We ran rev-vdW-DF2 on AgCu2In (P-6m2) and found that its electronic density of states near the Fermi level (within about 0.2 eV) is 0.340 states/eV per atom. We ran PBEsol on δ-titanium dihydride (Fm3̄m) (+1% (001) biaxial strain) and found that its electronic density of states near the Fermi level (within about 0.2 eV) is 0.515 states/eV per atom, its mean carrier speed at the Fermi energy is 2.117 10⁵ m/s, its direction-averaged Drude plasma frequency is 3.010 eV, its basal-plane Drude plasma energy ħω_p is 3.026 eV, its ħω_p,c is 2.977 eV and its product of resistivity and electron mean free path, averaged over directions is 12.24 10⁻¹⁶ Ω m². When RhO2 (P42/mnm) (on the lattice of IrO2) is calculated with PBEsol, the electronic density of states near the Fermi level (within about 0.2 eV) is 0.620 states/eV per atom, the direction-averaged Drude plasma frequency is 3.651 eV, the basal-plane Drude plasma energy ħω_p is 3.783 eV, the ħω_p,c is 3.372 eV, the product of resistivity and electron mean free path, averaged over directions is 11.23 10⁻¹⁶ Ω m² and the ρλ figure of merit for basal-plane transport is 10.97 10⁻¹⁶ Ω m². We ran PBEsol on tetragonal InBAs₂ (P4̄m2) (remark: doubtful) and found that its electronic density of states near the Fermi level (within about 0.2 eV) is 0.047 states/eV per atom. We ran PBE on B2 YMg (Pm-3m) and found that its electronic density of states near the Fermi level (within about 0.2 eV) is 1.254 states/eV per atom and its mean carrier speed at the Fermi energy is 2.971 10⁵ m/s. We ran revPBE on B2 ScPt (Pm3̄m) and found that its electronic density of states near the Fermi level (within about 0.2 eV) is 0.595 states/eV per atom and its mean carrier speed at the Fermi energy is 7.509 10⁵ m/s. We ran r2SCAN on fluorite-type LaH2 (Fm-3m) (-0.5% biaxial strain in the (001) plane) and found that its electronic density of states near the Fermi level (within about 0.2 eV) is 0.303 states/eV per atom, its mean carrier speed at the Fermi energy is 5.347 10⁵ m/s, its direction-averaged Drude plasma frequency is 3.984 eV, its basal-plane Drude plasma energy ħω_p is 4.000 eV, its ħω_p,c is 3.950 eV and its product of resistivity and electron mean free path, averaged over directions is 17.27 10⁻¹⁶ Ω m². Experiment gives LaH2 (Fm-3m) a plasma energy of 3.88 eV (film, ellipsometry). When orthorhombic tantalum trialuminide (Cmmm) (lattice parameters set to TaW₃ values) is calculated with LDA, the electronic density of states near the Fermi level (within about 0.2 eV) is 0.454 states/eV per atom and the mean carrier speed at the Fermi energy is 6.760 10⁵ m/s. We ran r2SCAN on γ-titanium aluminide (pressurized to 15 GPa) and found that its electronic density of states near the Fermi level (within about 0.2 eV) is 0.743 states/eV per atom, its mean carrier speed at the Fermi energy is 4.323 10⁵ m/s, its direction-averaged Drude plasma frequency is 5.378 eV, its basal-plane Drude plasma energy ħω_p is 5.556 eV, its ħω_p,c is 5.004 eV and its product of resistivity and electron mean free path, averaged over directions is 8.326 10⁻¹⁶ Ω m². We ran WC on body-centered cubic rubidium and found that its electronic density of states near the Fermi level (within about 0.2 eV) is 0.890 states/eV per atom and its mean carrier speed at the Fermi energy is 7.321 10⁵ m/s. We ran PBE on AgCuSn2 (P-3m1) and found that its electronic density of states near the Fermi level (within about 0.2 eV) is 0.360 states/eV per atom and its mean carrier speed at the Fermi energy is 10.23 10⁵ m/s. We ran LDA on tetragonal PtAgCu₂ (I4̄m2) and found that its electronic density of states near the Fermi level (within about 0.2 eV) is 0.341 states/eV per atom and its mean carrier speed at the Fermi energy is 7.938 10⁵ m/s. When A15 Nb3Sn (Pm-3n) is calculated with PBEsol, the electronic density of states near the Fermi level (within about 0.2 eV) is 1.423 states/eV per atom. We ran TPSS on A15 Mo₃Ge (remark: doubtful) and found that its electronic density of states near the Fermi level (within about 0.2 eV) is 0.435 states/eV per atom. When TiCuAl (I4mm) is calculated with PBEsol, the electronic density of states near the Fermi level (within about 0.2 eV) is 0.716 states/eV per atom, the mean carrier speed at the Fermi energy is 2.950 10⁵ m/s, the shear modulus (VRH average) is 68.13 GPa, the Hill Young's modulus EH is 174.7 GPa, the elastic constant C11 is 182.5 GPa and the elastic constant C12 is 104.8 GPa. When tetragonal LaVBN (P4/nmm) (lattice parameters set to LaNiBN values) is calculated with PBEsol, the electronic density of states near the Fermi level (within about 0.2 eV) is 0.659 states/eV per atom. We ran PBE on rock-salt TiC (Fm-3m) and found that its electronic density of states near the Fermi level (within about 0.2 eV) is 0.151 states/eV per atom, its mean carrier speed at the Fermi energy is 5.641 10⁵ m/s, its shear modulus (VRH average) is 178.4 GPa, its Hill Young's modulus EH is 433.3 GPa, its elastic constant C11 is 516.4 GPa and its elastic constant C12 is 121.3 GPa. Measurements on TiC (Fm-3m) find a shear modulus of 188.51 GPa, a Young's modulus of 430 GPa (whisker), a C11 of 513 GPa (halite, single crystal) and a C12 of 113 GPa (NaCl structure). When hcp scandium (P6₃/mmc) (ε_[0001] = -4.5%, uniaxial) is calculated with r2SCAN, the electronic density of states near the Fermi level (within about 0.2 eV) is 1.765 states/eV per atom, the mean carrier speed at the Fermi energy is 2.646 10⁵ m/s, the direction-averaged Drude plasma frequency is 4.053 eV, the basal-plane Drude plasma energy ħω_p is 3.368 eV, the ħω_p,c is 5.159 eV and the product of resistivity and electron mean free path, averaged over directions is 8.929 10⁻¹⁶ Ω m². We ran PBEsol on hexagonal MgPt (P6̄m2) (lattice parameters set to LiPt values) and found that its electronic density of states near the Fermi level (within about 0.2 eV) is 0.449 states/eV per atom and its mean carrier speed at the Fermi energy is 8.186 10⁵ m/s. When hexagonal close-packed rhenium (+1.5% (101̄0) biaxial strain) is calculated with PBE, the electronic density of states near the Fermi level (within about 0.2 eV) is 0.820 states/eV per atom, the energy difference ΔE with respect to the unstrained lattice is 13.29 meV per atom and the ⟨σ∥⟩ (tension positive) is 9.573 GPa. When WC-type tantalum monocarbide (P6̄m2) is calculated with LDA, the electronic density of states near the Fermi level (within about 0.2 eV) is 0.781 states/eV per atom and the mean carrier speed at the Fermi energy is 3.852 10⁵ m/s. When tetragonal AgLi (I4₁/amd) (lattice parameters set to AgAl values) is calculated with PBEsol, the electronic density of states near the Fermi level (within about 0.2 eV) is 0.329 states/eV per atom and the mean carrier speed at the Fermi energy is 8.672 10⁵ m/s. We ran vdW-DF-cx on trigonal Hf₂TiN₃ (P3̄m1) (lattice parameters set to Hf₂TiC₃ values) and found that its electronic density of states near the Fermi level (within about 0.2 eV) is 0.374 states/eV per atom. When diamond-cubic germanium (Fd3̄m) is calculated with PW91 (remark: doubtful), the electronic density of states near the Fermi level (within about 0.2 eV) is 0.016 states/eV per atom.